Q: What does MACE-MPA-0 (machine-learned potential) give for rock-salt CsBr in Fm-3m (-4.5% biaxial strain in the (001) plane) (remark: without LO-TO splitting)?
A: The top zone-centre optical mode is 100 cm⁻¹.
In experiments on unstrained CsBr (Pm-3m), the highest zone-centre phonon is 76.39 cm⁻¹ (measured phonon dispersion).

Task: estimate the PBE+D3(BJ) result for GaB3N2P2 in Cm.
Answer: average DOS within approximately ±0.2 eV of the Fermi level 0.152 states/eV per atom